DFT results

compound, space group, theory, spin moment of Ir [μB], measured
alpha-Li2IrO3, C2/m, revPBE, 0.00, "ordered moment = 0.4 μB (for Ir, 5.9 K, neutron powder diffraction)"
B2 LuIr, "Pm-3m, no. 221", r2SCAN, 0.00, -